DFT results

At the PET-OMAD-S (machine-learned potential) level, wurtzite indium(III) arsenide (#186) shows a volume per atom of 28.3 Å3/atom. In the lab, InAs (F-43m) shows a volume of 27.79 Å³/atom (diffraction).
According to AM05, L12 Fe3Ni (at a pressure of 3 GPa) (remark: doubtful) has a volume per atom of 10.3 Å3/atom.
According to r2SCAN, BaPd2Bi2 (#123) has a volume per atom of 27.8 Å3/atom.
At the PW91 level, AgAl (#187) ((0001) in-plane biaxial strain of +1.6%) shows a volume per atom of 17.5 Å3/atom. When unstrained AgAl (R-3m) is measured, the volume is 17.18 Å³/atom (diffraction).
At the MACE-MPA-0 (machine-learned potential) level, Ni3Zn3Sn2 (#25) shows a volume per atom of 14.9 Å3/atom.
At the r2SCAN level, B1 magnesia (at a pressure of 9 GPa) shows a volume per atom of 8.8 Å3/atom. Experimentally, MgO (Fm-3m) at ambient pressure has a volume of 9.34 Å³/atom (300 K, diffraction).
According to PBE, Tb6Mn23P (#225) has a volume per atom of 15.6 Å3/atom.
According to PBE, HfZrTi2O8 (#6) ((001) in-plane biaxial strain of -1%) has a volume per atom of 11.7 Å3/atom.